DFT results

We ran PBEsol on intermetallic AgCuSn in I4/mmm and found that its mean atomic volume is 17.8 Å³/atom. We ran HISS on Hf4Ni4AlGaSb2 in I-4 and found that its mean atomic volume is 17.6 Å³/atom. We ran MACE-MPA-0 (machine-learned potential) on intermetallic Nb4W3Mo2 in P-3m1 and found that its mean atomic volume is 16.9 Å³/atom. We ran HISS on delafossite PdCoO2 in R-3m (uniaxial [1-100] strain of +1.5%) and found that its mean atomic volume is 10.2 Å³/atom. We ran r2SCAN on InGa2Si in Pmmm and found that its mean atomic volume is 19.6 Å³/atom. We ran PBEsol on intermetallic SrAu2AgAl2 in P-3m1 and found that its mean atomic volume is 20.7 Å³/atom. As measured, unstrained Li2O (Fm-3m) has a volume of 8.22 Å³/atom (diffraction). When Li2O in Pnma (-1.2% biaxial strain in the (001) plane) is calculated with rigid-ion Morse (force field), the mean atomic volume is 7.6 Å³/atom. Experiment gives unstrained Ag (P63/mmc) a volume of 18.04 Å³/atom (diffraction). When 4H hexagonal metallic silver (uniaxial [11-20] strain of +2.4%) is calculated with EAM (force field), the mean atomic volume is 17.2 Å³/atom.